Simulation summary

| Crystal | Space group | Case | measured | Theory | Remark | Result |
|---|---|---|---|---|---|---|
| Ta2WCN2 | Pm | -1.2% biaxial strain in the (010) plane | - | GGA-PBE | - | D(E) averaged from about 0.2 eV below to about 0.2 eV above EF 0.134 states/eV per atom; energy difference ΔE with respect to the unstrained lattice 7.701 meV per atom; mean in-plane stress σ∥ (positive = tensile) -8.473 GPa |
| ZrFe2SrO6 | R32 | - | - | GGA-PBE | - | net magnetization 0.61 μB per atom |
| Mn3CsP5O19 | Cm | - | - | PBE+U | - | net magnetization 0.32 μB per atom |
| NiPd2PtGe4 | Pm | (001)-plane biaxial strain: +1%, cell clamped out of plane | - | PET-OMat-S (machine-learned potential) | - | energy difference ΔE with respect to the unstrained lattice 2.813 meV per atom; mean in-plane stress σ∥ (positive = tensile) 2.745 GPa |
| GaLaO3 | Imma | - | GaLaO3 (perovskite, Pnma): density 7.208 g/cm³ (from unit-cell volume) | GGA-PBE | - | calculated density 7.019 g cm⁻³; mean NN distance 2.079 Å; a-axis length 5.535 Å; b-axis length 7.849 Å; c 5.589 Å; minimum pair distance r_min around Ga sites 1.999 Å |
| Se | P3121 | - | - | PBE+D3 | - | lowest optical phonon frequency at Γ (imaginary shown as negative) 111.5 cm-1 |
| FeRuBi2O6 | C2/m | at 3 gigapascals | - | AM05 | - | D(E) averaged from about 0.2 eV below to about 0.2 eV above EF 0.623 states/eV per atom; spin polarization around the Fermi energy -29.45 %; highest spin magnetic moment among all atomic sites 2.984 μ_B |
| TaGaO4 | Cmc21 | - | - | PET-OMat-S (machine-learned potential) | - | average volume per atom 13.0 Å³/atom |
| laurite (RuS2) | - | - | - | GGA-PBEsol | - | hole effective mass (harmonic mean over directions) 0.903 m₀ |
| SrPb2Si2 | P-3m1 | - | - | rev-vdW-DF2 | - | D(E) averaged from about 0.2 eV below to about 0.2 eV above EF 0.262 states/eV per atom |
| Ga2NbSc | Pmmm | - | - | SCAN | doubtful: it includes the strain energy of another functional's geometry | formation energy from the elements -0.50 eV/atom |
| W2Pt | Fm-3m | - | - | SevenNet-l3i5 (machine-learned potential) | - | c11 172.6 GPa; c12 293.1 GPa; c44 -112.0 GPa |
| Rh3Pd | Pm-3m | - | - | GGA-PBEsol | - | average volume per atom 13.8 Å³/atom |
| alpha-Bi2Mg3 | P-3m1 | - | longitudinal speed of sound 3.12 km/s (polycrystal, resonant ultrasound spectroscopy), transverse speed of sound 1.522 km/s (polycrystal, resonant ultrasound spectroscopy), Debye temperature 175 K (single crystal, calorimetric, T^3 term of low-temperature heat capacity) | PET-OMat-S (machine-learned potential) | - | c44 13.55 GPa; polycrystalline Poisson's ratio ν (Hill average) 0.355; vL (polycrystal) 3.112 km/s; S-wave velocity of the polycrystalline material 1.475 km/s; elastic Debye temperature θD 161.5 K |
| SnInAu2Pd | P3m1 | - | - | PET-OMat-S (machine-learned potential) | - | formation energy from the elements -0.22 eV/atom |
| Ti4AlN3 | P63/mmc | -0.8% biaxial strain in the (0001) plane | - | GGA-PBEsol | - | strain component in the direction normal to (0001) 0.514 % |